According to HISS, Mg2ScSn (space group P4/mmm) has a N(E) within ~0.2 eV of EF of 0.278 states/eV per atom, an average electron speed at the Fermi level of 8.473 10⁵ m/s, a Hill shear modulus of 48.71 GPa, a Young's modulus (Voigt–Reuss–Hill average) of 115.8 GPa, a C11 of 119.8 GPa and a C12 of 49.10 GPa.
At the revTPSS level, TiRu5Al4 (space group P4/mmm) shows a heat of formation of -0.67 eV per atom.
According to r²SCAN, ZrNbAlC (space group P-6m2) has a mass per unit volume of 5.862 g/cm^3, a mean nearest-neighbor separation of 2.410 Å, an a-axis lattice constant of 3.195 Å, a unit-cell edge length c of 14.30 Å and a shortest distance between aluminum and a neighbouring atom of 2.882 Å.
According to GW (G₀W₀@r²SCAN), Ba2In2O5 (space group I-42m) has a calculated band gap of 2.94 eV. Measurements on Ba2In2O5 (Ima2) find an optical gap of 2.94 eV (at an unstated temperature, by diffuse reflectance spectroscopy, on a polycrystal).
According to PBEsol, Na5F4Br (space group I4/m) has a mean atomic volume of 15.5 A^3/atom.
At the r²SCAN-L level, Ba2Ga3Si3In2 (space group C2) (remark: doubtful: it includes the strain energy of another functional's geometry) shows a heat of formation of -0.25 eV per atom.
According to LDA, Sr2Ge4Te5S (space group C2/m) has a mean atomic volume of 27.5 A^3/atom.
According to SevenNet-l3i5 (machine-learned potential), Ba4SbAs (space group Cmcm) has a mean atomic volume of 42.2 A^3/atom.